Calculated properties

SrHf8C2N8 (space group P2/c)
functional: r2SCAN
net magnetization: 0.0 Bohr magnetons per atom

Pt$_5$Fe$_3$Mn (space group Cm)
functional: r2SCAN
density ρ: 15.37 g/cm³
ΔE vs. competing phases: 98 meV per atom
cohesive energy (E$_{coh}$): 5.40 eV/atom
total DOS at the Fermi energy: 0.46 per eV per atom

FeDySi (space group P4/nmm), face: (0 0 1)
functional: a learned potential, on slabs that it relaxed and DFT didn't
⟨γ⟩_Wulff (MLIP-relaxed slabs, not DFT-relaxed): 1.44 J/m²
area fraction of the dominant facet family in the Wulff shape (MLIP-relaxed slabs, no DFT relaxation): 45 %
Wulff shape flatness (MLIP-relaxed slabs, no DFT relaxation): 1.86
elongation of the Wulff polyhedron based on surface slabs relaxed by a machine-learned force field instead of DFT: 1
Wulff shape sphericity (MLIP-relaxed slabs, no DFT relaxation): 0.86
Wulff area fraction of {001} from slabs relaxed with a machine-learned potential and not with DFT: 45 %

Au$_2$Zr (space group I4/mmm)
functional: r2SCAN
remark: the magnetic order is undecided
net magnetization: 0.0 Bohr magnetons per atom

GaSiTe (space group P6$_3$mc)
functional: r2SCAN+D4
shear modulus of elasticity: 22 GPa
Young's modulus: 53 GPa

NiB$_{48}$As$_8$ (space group Cm)
functional: r2SCAN
density ρ: 3.74 g/cm³
ΔE vs. competing phases: 46 meV per atom
cohesive energy (E$_{coh}$): 5.86 eV/atom

Cd1 I4 Pb1 (space group Pnma)
functional: r2SCAN+rVV10
atomic volume: 42 Å^3/atom

Ti12Pt2Au4C9 (space group P-3m1)
functional: r2SCAN
incompressibility: 200 GPa

Sc6Os6Ga17 (space group Fm-3m)
functional: r2SCAN
formation energy from the elements: -0.5 eV/atom

LuB (space group Cmcm)
functional: r2SCAN
formation energy from the elements: -0.5 eV/atom

Nb$_3$SeS$_3$ (space group Cm)
functional: r2SCAN+rVV10
maximum local moment m$_{max}$: 0.93 Bohr magnetons
magnetization: 0.00 T
spin polarization ratio at the Fermi energy (absolute value): 0.00 %
energy of the lowest non-ferromagnetic order relative to the ferromagnetic state: -96 meV per magnetic atom

InHg$_2$AgTe$_4$ (space group I-42m), H$_{i}$ defect
functional: a hydrogen-like model (on r2SCAN's band mass)
remark: a hydrogen-like estimate
donor ionisation energy (E$_C$ − E$_D$): 0.00 eV
distance of the deepest charge transition level from the closer band edge: 0.00 eV

Zn$_9$O$_9$HF (space group Cm)
functional: HSE06+D3
atomic volume: 12 Å^3/atom

Ta$_3$Zr$_2$MgC$_6$ (space group C2/m)
functional: r2SCAN
density ρ: 9.68 g/cm³
ΔE vs. competing phases: 73 meV per atom
cohesive energy (E$_{coh}$): 7.50 eV/atom

SiBAsO$_6$ (space group C2)
functional: r2SCAN+rVV10, without spin-orbit coupling, over all directions
electron effective mass: 0.73 m0

Sc2HTe (space group P4/nmm)
functional: r2SCAN+rVV10
formation energy from the elements: -0.8 eV/atom

GeTe (space group Pnma)
functional: r2SCAN+rVV10
atomic volume: 28 Å^3/atom
measured: GeTe (Fm-3m): volume = 27.16 Å³/atom (diffraction)

ilmenite-type magnesium metagermanate
functional: r2SCAN+rVV10
theoretical VBM–CBM gap: 4.8 eV
measured: MgGeO3 (Pbca): optical gap = 5.68 eV (polycrystal, 295 K, diffuse reflectance)

Tc$_4$ScGe$_2$ (space group Pnnm), (110)-oriented surface
functional: r2SCAN
r2SCAN molecular adsorption energy of N$_2$: -0.90 eV

HfThO$_4$ (space group C2/c), (010)-oriented surface, against: InP
functional: band alignment (HSE06, as a correction to r2SCAN)
remark: about 0.9 eV less on a face of like energy
E$_v$(InP) − E$_v$ at the HSE06 level: 2.77 eV

Ni$_4$AgO$_8$ (space group I4/m)
functional: r2SCAN
atomic volume: 10 Å^3/atom

BaIrO3 (space group C2/c)
functional: r2SCAN
maximum local moment m$_{max}$: 0.64 Bohr magnetons
magnetization: 0.17 T
spin polarization ratio at the Fermi energy (absolute value): 76 %
energy of the lowest non-ferromagnetic order relative to the ferromagnetic state: 7 meV per magnetic atom
measured: BaIrO3 (9R, C2/m): saturation moment per atom = 0.006 μB (single crystal, weak ferromagnetism, approximate, below Tc)

calcio-olivine (calcium orthosilicate)
functional: an estimate of Ce³⁺'s light (PBEsol ΔSCF and a learned potential's force constants)
estimated Ce³⁺ Stokes shift: 0.36 eV
estimated bandwidth of each component of the Ce³⁺ emission doublet at 300 K: 250 meV

SrBAsO$_5$ (strontium boroarsenate) (space group P3$_1$)
functional: r2SCAN
shear modulus of elasticity: 51 GPa
Young's modulus: 130 GPa

CaGeF$_6$ (space group R-3)
functional: an optimally tuned hybrid with spin-orbit coupling
theoretical VBM–CBM gap: 12.5 eV

Al$_2$Ag$_6$Ta (space group I4/mmm), (001)-oriented surface
functional: r2SCAN
surface energy per unit area: 0.9 J/m²

Ba3Nd2Ag2O5Te2 (space group Cmc21)
functional: TASK
remark: 4f levels left out
theoretical E$_g$^dir − E$_g$ (TASK): 0.00 eV

Sn$_3$TiO$_8$ (space group Pmm2)
functional: G₀W₀@r2SCAN (with r2SCAN's spin-orbit coupling added)
theoretical lowest direct energy gap at the G0W0 level including spin–orbit interaction: 3.89 eV
theoretical difference between the direct and fundamental band gaps (G0W0+SOC): 0.00 eV

HfZrO4 (space group P-1), (11-1) surface
functional: r2SCAN
ionisation energy I at the semilocal level: 7.19 eV
electron affinity at the semilocal level: 2.89 eV

Ba$_3$Ti$_3$O$_{12}$B$_2$ (space group P-62m), (0001)-oriented surface
functional: r2SCAN
ionization energy: 4.7 eV

Rh$_3$CaAs$_2$ (space group C2/m)
functional: r2SCAN
formation energy from the elements: -0.8 eV/atom

Ce2 Mn1 N3 (space group Immm)
functional: PBEsol
formation energy from the elements: -1.4 eV/atom
measured: formation enthalpy = -928 kJ/mol (oxide-melt drop solution calorimetry)